Calculated properties

We ran PET-OMAD-S+D3(BJ) (machine-learned potential) on Mg2InAl3O8 (space group Cm) and found that its volume is 10 Å³/atom.
We ran r2SCAN on Ba2Ni5Ge4 (space group C2/m) and found that its shortest distance from Ba to its first shell of neighbours is 3.370 Å and its longest distance from Ba to its first shell of neighbours is 4.092 Å.
We ran PBEsol on delafossite ScCuO2 (space group R-3m) and found that its lowest optical phonon at the zone centre (negative if imaginary) is 132.1 cm⁻¹.
We ran rev-vdW-DF2 on TaMoSe3Te (space group P3m1) (-1.5% uniaxial strain along [1-100]) and found that its mean transverse strain is 0.353 %.
When CuAsC2O6 (space group R-3) is calculated with PBEsol, the hole mass (harmonic mean over directions) is 2.514 m_e.
We ran PBEsol on Fe2ZrSi2 (space group I4/mmm) and found that its volume is 13 Å³/atom.
When InGa3N4 (space group Amm2) is calculated with SevenNet-0 (machine-learned potential), the lowest optical phonon at the zone centre (negative if imaginary) is 105.6 cm⁻¹.
We ran PBE on beta-Ca3Al2N4 (+1% uniaxial strain along [001]) and found that its energy relative to the unstrained cell is 0.531 meV/atom and its uniaxial stress, positive in tension is 1.348 GPa.
When In2GaAlP4 (space group R3m) is calculated with GFN1-xTB (tight binding), the volume is 24 Å³/atom.
In experiments on PtBi2 (Pa-3), the Debye temperature is 199 K (cubic beta phase, single crystal, calorimetric, relaxation calorimetry). When pyrite-type platinum dibismuthide (space group Pa-3) is calculated with PBEsol, the Poisson's ratio (Hill average) is 0.357, the longitudinal speed of sound in a polycrystal is 3.189 km/s, the transverse speed of sound in a polycrystal is 1.505 km/s and the elastic Debye temperature is 171.8 K.
We ran WC on Ta2WMoP4 (space group Pmm2) (+1% uniaxial strain along [100]) and found that its computed band gap is 0.0 eV.
When Sn2S3Se (space group Cm) is calculated with PBE+D3(BJ), the volume is 23 Å³/atom.
When HfZrN2 (space group P-6m2) (+1.6% biaxial strain in the (0001) plane) is calculated with PBE (remark: doubtful), the mean Fermi velocity is 4.559 10⁵ m/s.
When NaCaAsO4 (space group Pnma) (+1.5% biaxial strain in the (001) plane) is calculated with LDA, the computed smallest direct gap is 3.425 eV.
We ran PBEsol on SnGe3O8 (space group Cmmm) (on the lattice of SnSi3O8) and found that its mean distance to the nearest neighbour is 1.833 Å and its mean distance from the Ge site to its 6 nearest neighbours is 1.836 Å.
When unstrained SiC (4H, P63mc) is measured, the band gap is 3.26 eV (indirect). We ran PBE on 4H-SiC (space group P63mc) (+1.6% biaxial strain in the (0001) plane) and found that its computed band gap is 2.2 eV.